Calculated properties

ordered Mg₀.₂₅Cd₀.₇₅Te (P3m1), neutral tellurium-site vacancy (site 2 of 4), periodic cell with 32 atoms / PBE / mean outward relaxation of the nearest neighbours around the defect -0.051 angstrom / max. displacement of host atoms 1.382 angstrom
cadmium metatitanate (R3c) / PBEsol (remark: doubtful) / formation energy from the elements -2.33 eV per atom; vs experiment: CdTiO3 (R-3): formation enthalpy = -1231 kJ/mol (298 K, Barin's thermochemical tables)
ordered PbS₀.₅Se₀.₅ (P4/nmm) / LDA / formation energy from the elements -0.64 eV per atom
ordered Cs₀.₅Rb₀.₅H (P4/mmm) / PBE+D3 / ΔE_mix vs. Fm-3m RbH and Fm-3m CsH 11.76 meV per atom